| formula | space group | system | theory | remark | result | experiment |
|---|---|---|---|---|---|---|
| cubic Li2RhAl | F-43m | - | RPBE | - | a-axis length 6.057 Å | a = 6.011 Å (diffraction) |
| loss of Br⁺ from gas-phase HfOBr2⁺ leaving neutral HfOBr | - | - | ωB97M-V//ωB97X-D3(BJ) | not checked against measurements | E_diss at 0 K 5.83 eV | - |
| Pca2_1 ZrO2 (110) slab in vacuum (8 cation layers) | - | polar axis along c, 5 H2O adsorbed on each surface per 37 Å² cell | r2SCAN on r2SCAN+rVV10 geometries | not checked against measurements | energy measured from the monoclinic (P21/c) bulk and a reservoir of free H2O at 0 K -209.4 meV per cation; energy of the parent bulk crystal relative to the bulk monoclinic (P21/c) phase 50.0 meV per cation | - |
| InGaZnO4 in the amorphous phase | - | O atom (neighbours Ga at 1.85 Å (which has 4 O), Zn at 2.05 Å (4 O), In at 2.20 Å (5 O), Zn at 2.26 Å (4 O); 2.93 Å from the defect) at an O vacancy holding one H (charge +1; as H on metal; the missing O was bonded to 2 Ga and 1 Zn; nearest metals Ga at 1.9 Å, Zn at 2.4 Å, Ga at 2.9 Å, Ga at 3.0 Å and In at 3.5 Å) | r2SCAN ΔSCF | not checked against measurements; a learned potential made the glass; without the cell's charged background, about 0.2 eV higher per unit of positive charge | O 1s core-level binding energy shift relative to the O average in the defect-free film 0.52 eV | - |
| thiophene adsorbed on Si(100)-(2×1), with one Cl on each dimer atom | - | non-dissociative adsorption, θ = 0.85 nm⁻² | RPBE-D3//r2SCAN+rVV10 | not checked against measurements | adsorption energy (negative if bound) -0.26 eV | - |
| substitution step from [SiO(OH)3]⁻ to [Si(C3H4O3)(OH)3]⁻ in water (C3H6O3 consumed, H2O released) | - | ligand, in any protonation state: L-lactate | ωB97M-V/C-PCM//B3LYP-D4 with no outer waters | not checked against measurements, and ωB97M-V/SMD's mean absolute error on binding constants is 8.1 log units | decadic logarithm of Keq at 25 °C 12.3 | - |
| gas-phase oxidative addition WCp2 + H2 → WH2Cp2 | - | - | transition-state theory with Eckart tunneling on PW6B95-D3(BJ)//ωB97X-D3(BJ) | the same calculation in ωB97M-V missed its lab check on rates; spin-contaminated; needs a change of spin, so may be far slower; may be far slower at low pressure; strong spin-orbit coupling is left out | log10 k_HPL (singlet pathway, T = 100 °C, k in cm³/molecule/s) -17.0; log10 k_HPL (singlet pathway, T = 200 °C, k in cm³/molecule/s) -15.7; log10 k_HPL (singlet pathway, T = 300 °C, k in cm³/molecule/s) -14.9; log10 k_HPL (singlet pathway, T = 400 °C, k in cm³/molecule/s) -14.3 | - |
| CH3C(O)2CHC(CH2)O adsorbed on Ru(10-15) | - | - | optB88-vdW//rev-vdW-DF2 | the same calculation in rev-vdW-DF2 missed its lab check | formation energy referenced to gas-phase CH4, H2O and H2 2.89 eV | - |
| wurtzite GaN | P63mc | interstitial F next to interstitial H, charge +1, spin 1/2, about C1 symmetry, nucleus: Ga with 4 N at 1.93 to 1.96 Å, 4.32 Å from the atom with the most spin | DD-PBE0 on HSE06 geometries | a lower, rearranged state exists | ⁶⁹Ga quadrupolar coupling constant CQ -6.82 MHz; spin-up minus spin-down electron count in the atom's Voronoi cell 0.007 electrons | - |
| oxygen vacancy in a stack of (001)-oriented monoclinic HfO2 between two Ti3AlC(001) electrodes | - | interface 1, m-HfO2 side, 6.9 Å from the electrode's surface plane, site bonded to 4 Hf, 7.5×10¹³ /cm² | LAK | one site in one model | q at EF of the electrode 0.00 e; Bader electron transfer from the defect to the electrode 0.00 | - |
| the gas-phase dissociative ionization e⁻ + CHF2I → CHFI⁺ + F + 2 e⁻ | - | - | ωB97M-V//ωB97X-D3(BJ) | - | thermochemical threshold Eth(0 K) 13.06 eV | - |
| elementary step CHCHCHCHCC* + O* → CCHCHCHCC* + OH* on Mo(111) | - | - | rev-vdW-DF2 | this method missed its lab check | Ea relative to separately adsorbed reactants 0.63 eV | - |
| Si28B6P4O75 model of BPSG with three B and two P for every 14 Si | - | one Cl2 molecule, at rest in the deepest energy well of a single cell, centered 2.73 Å from the closest atom of the undisturbed matrix, with a closest contact of 2.93 Å between Cl and O | r2SCAN+rVV10 | the glass is a bond-switching model | highest harmonic frequency from the guest-only partial Hessian 550 cm⁻¹; harmonic wavenumber ν̃ of the 2nd highest guest mode in a rigid glass matrix 150 cm⁻¹; 3rd highest harmonic frequency of the guest (host atoms fixed) 130 cm⁻¹; ω_harm of the guest (4th highest mode, fixed host) 90 cm⁻¹; ω_harm of the guest (5th highest mode, fixed host) 60 cm⁻¹; ω_harm of the guest (6th highest mode, fixed host) 40 cm⁻¹ | - |
| bare (0001) surface of α-Al2O3 | - | surface Al atom (bonded to 3 O, and to O of the adsorbate; 0.3 Å above the adsorbate-free surface's top heavy atom) beside intact adsorbed Si(OEt)4, adsorbed at an areal density of 0.73/nm² | r2SCAN+rVV10 | - | Al–O bond length 1.72 Å; bond length between surface Al and adsorbate O 1.91 Å | - |
| silicon-rich hydrogenated amorphous silicon nitride (SiN:H) with 13% H (modelled as Si52N56H16) | - | reaction Si-N + H2O → Si-OH + H-N of one molecule with one Si-N bond, at one 1.71 Å bond picked as typical, with the attacked Si bonded to 4 N, and the leaving N to 3 Si at angles of 105° and 117° to the bond | r2SCAN+rVV10 | the glass is a bond-switching model; the attacked bond doesn't fully break | ΔZPE‡ relative to the separated gas molecule and glass host 0.00 eV | - |
| Pca2_1 HfO2 (001) slab in vacuum (4 cation layers) | - | polar axis [001], (1×2) surface cell of 52 Å², 1 O²⁻ per cell transferred from the P− to the P+ surface, signs refer to the as-cut polarization | r2SCAN on r2SCAN+rVV10 geometries | not checked against measurements | energy of the parent bulk crystal relative to the bulk monoclinic (P21/c) phase 61.7 meV per cation | - |
| isolated neutral Cr–Cs atom pair | - | lowest state found, referenced to the free atoms | scalar-relativistic MP2 | not checked against measurements | interatomic potential at 1.8 Å 7.971 eV; interatomic potential at 2 Å 3.963 eV | - |
| lanthanum-doped ZrO2, monoclinic P21/c polymorph, 6.25% cation-site substitution, 1.56% of O sites vacant as compensation | - | Zr30La2O63 SQS supercell, one configuration, matched to the polar phase's (001) plane at +3% biaxial strain, own lowest-energy orientation | r2SCAN+rVV10 | not checked against measurements | calculated E_gap (counting any defect levels) 3.96 eV | - |
| gas-phase ion-pair formation e⁻ + MePO3H2 → CH3PO2OH⁺ (rearranged) + H⁻ + e⁻ | - | parent molecule: methylphosphonic acid | PBE0-D3(BJ)//ωB97X-D3(BJ) | not checked against measurements | thermochemical threshold Eth(0 K) 11.98 eV | - |
| gas-phase dissociative ionization e⁻ + GeH(OMe) → GeH⁺ + OCH3 + 2 e⁻ | - | - | r2SCAN-D4//ωB97X-D3(BJ) | not checked against measurements | thermochemical threshold Eth(0 K) 11.62 eV | - |
| (0001) face of alpha-quartz SiO2 bearing 9.7 geminal silanols per square nanometer | - | etch step (*O)SiF3 + PF5(g) → *OPF4 + SiF4(g) (PF5 breaking the last Si-O back bond; once the site has reacted with 1 HF), A_cell = 1.44 nm² | HSE06-D3(BJ)//r2SCAN+rVV10 with a ωB97M-V cluster correction | not checked against measurements; other bonds change too | relative energy of the separated products (separated reactants = 0) -0.22 eV; final-state energy relative to the separated reactants (products still adsorbed) 1.76 eV | - |
| anatase-type TiO2 with Hf occupying 1 of the Ti sites in 8 formula units | - | (101) film at +2% biaxial strain, space group P1, the ideal anatase cell's axes, single domain at 0 K and fixed strain | LDA | the same calculation in r2SCAN+rVV10 missed its lab check; the cell is polar, so this may be a frozen ferroelectric's response | effective dielectric constant perpendicular to the film plane over a ±1 MV/cm field range 44.8; induced out-of-plane polarisation at a field of 1 MV/cm, in the stiffer sense 3.83 μC/cm²; capacitive energy density at 1 MV/cm (E ⊥ film plane, stiffer bias direction) 1.90 J/cm³ | - |
| zinc-blende aluminum arsenide | - | Nb_Al | DD-RSH-CAM | - | lowest stable defect charge state 0.00 e | - |
| otherwise bare β2(2×4)-reconstructed GaAs(001) surface | - | reaction PH3(g) + CH3* → PH2* + CH4(g) (exchange with a surface group; the molecule's H atom bonds to the surface group's C atom, and the rest of the molecule stays on the surface) at a surface Ga atom at the trench's edge, As-H at a neighbouring site, 2.55 nm² periodic surface cell | RPBE//r2SCAN+rVV10 | not checked against measurements | E_ads of the unreacted molecule (negative = bound) -0.14 eV; reaction energy after desorption of the gaseous product, relative to the separated reactants -0.06 eV; reaction energy excluding product desorption (separated reactants to adsorbed products) 0.06 eV; desorption energy of the gaseous product -0.13 eV | - |